Computed values

## CaNi3Al2 intermetallic in P6/mmm, Ba incorporated on the Ca sublattice, site fraction 1/6
rev-vdW-DF2 results
remark: doubtful: it includes the strain energy of another functional's geometry
ΔE_sub: 1.05 eV

## Ti3NiS6 (titanium nickel sulfide) in P-31c, Zr incorporated on the Ti sublattice (site 2 of 2), site fraction 1/12
OFR2 results
density of electronic states g(E) within roughly 0.4 eV on either side of the Fermi level: 0.450 states/eV per atom

## KTlI2 (potassium thallium iodide) in R-3m, (11-20) surface, 4.9 Å thick film
HSE06 results
average nearest-neighbour interatomic distance: 3.290 Å
film thickness (nucleus to nucleus): 2.300 Å
shortest interatomic distance d_min: 3.248 Å

## LaYFe2CGe2 in Cm, (010) surface, 8.0 Å film
r2SCAN results
remark: doubtful
work function φ: 3.94 eV

## Y5Au2Sb (yttrium gold antimonide) in I4/mcm, neutral interstitial Y, 32-atom host supercell
r2SCAN results
density of electronic states g(E) within roughly 0.4 eV on either side of the Fermi level: 0.738 states/eV per atom

## Cs2KRhCl6 (cesium potassium rhodium chloride) in Fm-3m
r2SCAN results
V/N: 30.2 Å³ per atom

## Rb2CrCl4 (rubidium chromium chloride) in I4/mmm
SevenNet-0 (machine-learned potential) results
V/N: 29.6 Å³ per atom
experiment: volume 29.78 Å³/atom (diffraction)

## tiemannite (HgSe), Sn incorporated on the Se sublattice, Sn doping level: 12.5%
LC-ωPBE results
remark: doubtful: the k-mesh, or the interpolation on it, may be too coarse
total spin magnetic moment of the cell: 0.500 Bohr magnetons
largest local spin magnetic moment μ_spin: 0.163 Bohr magnetons

## SrNiCuSi (strontium nickel copper silicide) in P-6m2, Au incorporated on the Cu sublattice, site fraction 1/8
HSE06 results
remark: doubtful: it includes the strain energy of another functional's geometry
ΔE_sub: -0.20 eV

## CoCu5Al4 intermetallic in C2/m, (0 1 0) surface, 4.0 Å thick film
PBEsol results
remark: doubtful
density of electronic states g(E) within roughly 0.2 eV on either side of the Fermi level: 0.652 states/eV per atom

## Zr2Ti5NiSi8 (zirconium titanium nickel silicide) in Pm, neutral Si vacancy defect (site 3 of 8), 32-atom host supercell
HSE06 results
density of electronic states g(E) within roughly 0.4 eV on either side of the Fermi level: 0.417 states/eV per atom

## CoPdNi2 intermetallic in I-4m2, (1 0 0) surface, 5.4 Å thick film
r2SCAN results
remark: doubtful: it includes the strain energy of another functional's geometry
surface formation energy: 2.12 J/m2